First-principles data

As measured, ZrCl (R-3m) has a formation enthalpy of -63 kcal/mol (single crystal, 298.15 K). According to r2SCAN+rVV10, zirconium monochloride (#164) has a formation energy from the elements of -1.51 eV atom⁻¹.
According to DFT-r2SCAN, Li5OCl3 (P4/mmm) has a formation energy from the elements of -2.02 eV atom⁻¹.
At the optB86b-vdW level, α-zirconium nitride bromide shows a calculated density of 4.75 g cm⁻³ and an energy relative to competing phases of 48 meV per atom.
According to DFT-r2SCAN, CaHfF6 (Fm-3m) has a calculated density of 3.59 g cm⁻³ and a cohesive energy Ec of 5.85 eV atom⁻¹.
At the DFT-r2SCAN level, Pb6Cu2Sn2Se9 (#12) shows a formation energy from the elements of -0.51 eV atom⁻¹.
At the DFT-r2SCAN level, aluminum vanadate (#12) shows a formation energy from the elements of -2.85 eV atom⁻¹.
According to r2SCAN+rVV10, B3AsO6 (#157) has a calculated E_gap of 5.19 eV.
In experiments on Ba5Ta4O15 (P-3m1), the volume is 14.29 Å³/atom (298 K, diffraction). According to DFT-r2SCAN, hexagonal perovskite Ba5Ta4O15 has a V/N of 14.4 A^3/atom.